DFT results

crystal, space group, system, theory, remark, result, measured
hexagonal KAs₄O₆Br, "P6/mmm, no. 191", -, vdW-DF3-opt2, -, cell volume per atom 18.1 A^3/atom, volume 17.91 Å³/atom (diffraction)
tetragonal Ta₂Ti₂GeSi, "P4mm, no. 99", on the lattice of Ta2V2GeSi, r2SCAN, -, "density of states N(E) averaged over approximately E_F ± 0.2 eV 0.518 states/eV per atom; direction-averaged Drude plasma frequency 4.264 eV; ħω_p,ab 4.779 eV; Drude plasma frequency for light polarized along c 2.979 eV; ⟨ρλ⟩ (orientational average) 13.05 10⁻¹⁶ Ω m²; basal-plane ρλ 10.37 10⁻¹⁶ Ω m²", -
Cu3AsS4, P-43m, +2% biaxial strain in the (111) plane, optB86b-vdW, -, calculated E_gap 0.00 eV, unstrained Cu3AsS4 (phase not stated): band gap 1.24 eV (298 K)
rhombohedral HgSiF₆, "R3̄, no. 148", -, PBEsol, -, lowest zone-center optical phonon frequency (negative if imaginary) 102.0 cm⁻¹; mean clamped-ion dielectric constant 2.528; static refractive index n(0) averaged over directions 1.590; optical birefringence (extraordinary minus ordinary) 0.017, -
InGaNAs, R3m, -3% biaxial strain in the (0001) plane, r2SCAN, -, lowest zone-center optical phonon frequency (negative if imaginary) 32.00 cm⁻¹, -
orthorhombic SnSi₅, "Imm2, no. 44", -, SCAN+rVV10, -, cell volume per atom 21.9 A^3/atom, -
hexagonal LiSnP, "P6₃mc, no. 186", -, PBEsol, -, lowest zone-center optical phonon frequency (negative if imaginary) 67.03 cm⁻¹, -
Cd2HgZn3S6, P3m1, -2% biaxial strain in the (10-10) plane, WC, -, calculated E_gap 0.75 eV, -
Ti3Pt4, I4/mmm, -, AM05, doubtful: it includes the strain energy of another functional's geometry, formation energy -0.79 eV/atom, -
tetragonal Mo₅Ge₂Si₃, "P4/mmm, no. 123", -, r2SCAN+rVV10, -, formation energy 0.03 eV/atom, -
orthorhombic MgAgAl, "Imma, no. 74", -, HSE06, -, cell volume per atom 18.3 A^3/atom, -
WZrGe2, P-6m2, -, r2SCAN, -, basal-plane resistivity due to electron-phonon scattering at 300 K 25.00 micro-ohm cm; phonon-limited electrical resistivity ρ_c at 300 K 40.83 micro-ohm cm; electron-phonon coupling strength λ 0.547; mean free path of electrons at 300 K 5.278 nm, -
MgTiAuZn, F-43m, on the lattice of MgZrAuZn, HSE06, -, density of states N(E) averaged over approximately E_F ± 0.2 eV 0.417 states/eV per atom; Fermi velocity averaged over the Fermi surface 5.165 10⁵ m/s, -
cubic antiperovskite Sr₃SnO, -, "+2.4% biaxial strain in the (001) plane, other dimensions held", N12, -, lowest zone-center optical phonon frequency (negative if imaginary) 83.84 cm⁻¹, -
Al2LaCu, F-43m, -, PBEsol, without LO-TO splitting, ω_max(Γ) 258 cm⁻¹, -
tetragonal PdCu₄, "I4/m, no. 87", -, r2SCAN, -, cell volume per atom 12.2 A^3/atom, PdCu4 (P42/m): volume 12.44 Å³/atom (diffraction)
monoclinic Cu₂InAlO₄, "C2/m, no. 12", -, evGW0@r2SCAN, -, calculated E_gap 2.43 eV, -
orthorhombic Cu₂HgSnSe₂Te₂, "Fmm2, no. 42", -1% uniaxial strain along [010], r2SCAN, without LO-TO splitting, ω_max(Γ) 210 cm⁻¹, -
cubic Ni₄TiGe₃, "Im3̄m, no. 229", -, HSE06, -, lowest zone-center optical phonon frequency (negative if imaginary) 41.73 cm⁻¹, -
tetragonal CaHgF₄, "P4/mmm, no. 123", -, PBEsol, -, cell volume per atom 13.8 A^3/atom, -
tetragonal CaSn₄, "I4/mmm, no. 139", -, r2SCAN, -, calculated density 5.612 g/cm^3; mean nearest-neighbor separation 3.139 Å; a-axis length 4.545 Å; length of lattice vector c 14.75 Å; Sn-site bond distance averaged over the first neighbor shell 3.159 Å, -
Cd6S3SeTe2, P3m1, -, Stillinger-Weber (force field), -, lowest zone-center optical phonon frequency (negative if imaginary) 33.30 cm⁻¹, -
tetragonal La₂Zn₂AsSbO₂, "P4mm, no. 99", -, LDA, -, modulus of rigidity (Hill average) 27.26 GPa; Young's modulus (Voigt–Reuss–Hill average) 73.13 GPa; elastic stiffness constant C11 167.6 GPa; elastic stiffness constant C12 45.53 GPa; elastic stiffness constant C13 49.03 GPa; elastic stiffness constant C33 93.67 GPa, -
orthorhombic MgPb₂S₂Se, "Immm, no. 71", -, r2SCAN, -, formation energy -0.92 eV/atom, -
tetragonal CuIn₂AsSe₂, "I4̄m2, no. 119", +3% biaxial strain in the (001) plane, HSE06, -, calculated minimum vertical band gap 0.265 eV; E(ε) − E(0) 10.45 meV/atom; mean in-plane stress (negative in compression) 2.048 GPa, -
MnNi5, Cmmm, -, PBEsol, without LO-TO splitting, ω_max(Γ) 292 cm⁻¹, -
orthorhombic YGa, "Cmcm, no. 63", -, PBEsol, -, density of states N(E) averaged over approximately E_F ± 0.2 eV 0.858 states/eV per atom; Fermi velocity averaged over the Fermi surface 2.977 10⁵ m/s; modulus of rigidity (Hill average) 45.61 GPa; Young's modulus (Voigt–Reuss–Hill average) 113.3 GPa; ν_VRH 0.242; isotropic aggregate V_P 4.853 km s⁻¹, -
Pd2AuZn3, P4/mmm, +0.5% biaxial strain in the (001) plane, r2SCAN, -, a-axis length 2.965 Å; length of lattice vector c 9.929 Å; calculated density 11.53 g/cm^3; mean nearest-neighbor separation 2.653 Å; shortest Au nearest-neighbour distance 2.747 Å; longest Au–X distance (X = first-shell neighbor) 2.965 Å, -
pyrochlore-type Sc₂Si₂O₇, -, "-3% biaxial strain in the (111) plane, other dimensions held", DD-RSH-CAM, -, calculated E_gap 7.70 eV, -
cubic La₃CoSn, "Pm3̄m, no. 221", +0.8% biaxial strain in the (111) plane, PBEsol, -, lowest zone-center optical phonon frequency (negative if imaginary) 59.61 cm⁻¹, -
tetragonal MgScPt, "I4mm, no. 107", on the lattice of MgScNi, r2SCAN, -, mean nearest-neighbor separation 2.718 Å; average Pt-site bond length (8 nearest neighbors) 2.719 Å, -
trigonal Zn₂SeCl₂, "P3̄m1, no. 164", -, PBEsol+D3, -, elastic stiffness constant C33 43.47 GPa; elastic stiffness constant C44 12.06 GPa; ν_VRH 0.271, -